We ran DFT (r2SCAN) on Bi2(SeO3)3 [P21/c] and found that its volume is 15.6 Å³ per atom. When it is measured, the volume is 15.25 Å³/atom (293 K, diffraction). When chalcostibite CuSbS2 [Pnma] is calculated with hybrid DFT (HSE06), the computed band gap Eg is 1.64 eV. Measurements on it find a band gap of 1.5 eV (direct, p-type). We ran r2SCAN+rVV10 on Rh3Bi2S2 [C2/m] and found that its elongation of the Wulff shape is 1.16, its flatness of the Wulff construction is 2.19, its surface area fraction of the dominant form on the equilibrium crystal shape is 47 %, its Wulff-averaged surface energy is 0.679 J/m², its formation energy ΔEf for a 5 nm crystallite is -0.306 eV/atom and its ECS sphericity is 0.81. We ran DD-RSH-CAM on Sc2Ti2O7 [Fd-3m] and found that its computed band gap Eg is 4.80 eV.